Calculated properties

A random solid solution of Ni₀.₅Fe₀.₅Al in Pm3̄m, cubic was studied in r2SCAN, where its volume per atom equals 12 Å³ per atom.
V₅SiC₂ in I4/mcm, tetragonal was studied in r2SCAN, where its volume per atom equals 11 Å³ per atom.
BaIr in R3̄m, rhombohedral was studied in r²SCAN+rVV10, where its volume per atom equals 36 Å³ per atom.
A random solid solution of Ti₂.₂₅Zr₀.₇₅Si in P4₂/n, tetragonal was studied in r2SCAN, where its volume per atom equals 17 Å³ per atom.
Within r²SCAN+rVV10, Ba₆InN in C2/m, monoclinic is found to have a volume per atom of 42 Å³ per atom.
Within r2SCAN, a random solid solution of Al₃.₅Ru₀.₅C₃ in R3̄m, rhombohedral is found to have a volume per atom of 12 Å³ per atom.
YPt₃P in P4mm, tetragonal was studied in r2SCAN, where its volume per atom equals 17 Å³ per atom.
CuIn3P2Te2 in P-4m2 was studied in r²SCAN+rVV10, where its volume per atom equals 28 Å³ per atom.
A random solid solution of Fe₀.₇₅Co₀.₂₅Pt in P4/mmm, tetragonal was studied in r2SCAN, where its volume per atom equals 14 Å³ per atom.
A random solid solution of MnCaSiO₄ in Pnma, orthorhombic was studied in r²SCAN+U, where its volume per atom equals 13 Å³ per atom.
Within r2SCAN, a random alloy of RuAl0.233Hf0.767 in Pm-3m is found to have a volume per atom of 16 Å³ per atom.
Within r²SCAN+U, a random solid solution of LaTi₀.₁₂₅Ga₀.₈₇₅O₃ in Pnma, orthorhombic is found to have a volume per atom of 12 Å³ per atom.
TbCoC₂ in Amm2, orthorhombic was studied in r2SCAN, where its volume per atom equals 12 Å³ per atom.
Ba2SeI2 in R-3m was studied in r²SCAN+rVV10, where its volume per atom equals 44 Å³ per atom.
LiMnI3 in C2/m was studied in r²SCAN+U+rVV10, where its volume per atom equals 36 Å³ per atom.
Within r²SCAN+rVV10, a random solid solution of Pb₀.₄₈₉Ca₀.₅₁₁Se in Fm3̄m, cubic is found to have a volume per atom of 27 Å³ per atom.
Within r2SCAN, Sc₃Se₂S in Immm, orthorhombic is found to have a volume per atom of 20 Å³ per atom.
Within r²SCAN+rVV10, Sn5Te7 in P-3m1 is found to have a volume per atom of 32 Å³ per atom.
layered perovskite Sr₂Nb₂O₇ in Cmc2₁, orthorhombic was studied in r2SCAN, where its volume per atom equals 14 Å³ per atom. In experiments on it, the volume is 13.58 Å³/atom (diffraction).
A random alloy of Mn0.5Sc0.5IrSi in Pnma was studied in r2SCAN, where its volume per atom equals 15 Å³ per atom.
A random solid solution of Y₅Ir₀.₅Rh₁.₅In₄ in Pbam, orthorhombic was studied in r2SCAN, where its volume per atom equals 24 Å³ per atom.
Within r2SCAN, iridarsenite (IrAs2) in P21/c is found to have a volume per atom of 18 Å³ per atom. When IrAs2 (P21/c) is measured, the volume is 17.34 Å³/atom (diffraction).
A random alloy of Ga1.25B0.75Se3 in Cc was studied in r2SCAN, where its volume per atom equals 22 Å³ per atom.
Within r²SCAN+U+rVV10, CrF4 in C2/c is found to have a volume per atom of 12 Å³ per atom. Experiment gives CrF4 (C2/c) a volume of 12.42 Å³/atom (diffraction).
A random solid solution of Ru₀.₅Fe₀.₅Al₆ in Cmcm, orthorhombic was studied in r2SCAN, where its volume per atom equals 15 Å³ per atom.
A random alloy of In0.111Ga0.889As in F-43m was studied in r²SCAN+rVV10, where its volume per atom equals 23 Å³ per atom.
Hf₃Al₄C₆ in R3̄m, rhombohedral was studied in r2SCAN, where its volume per atom equals 12 Å³ per atom.
Within r²SCAN+rVV10, 4Hc-TaSe₂ is found to have a volume per atom of 22 Å³ per atom. As measured, it has a volume of 21.75 Å³/atom (diffraction).
SbTeBr in P3m1, trigonal was studied in r²SCAN+rVV10, where its volume per atom equals 33 Å³ per atom.
Within r²SCAN+rVV10, Mg2P2Se6 in C2/m is found to have a volume per atom of 24 Å³ per atom. In the lab, Mg2P2Se6 (R-3) shows a volume of 23.91 Å³/atom (diffraction).
Within r2SCAN, Cu₂ZnGeSe₂S₂ in Fmm2, orthorhombic is found to have a volume per atom of 20 Å³ per atom.
Within r2SCAN, a random solid solution of AgAlS₁.₂₅Se₀.₇₅ in I4̄2d, tetragonal is found to have a volume per atom of 22 Å³ per atom.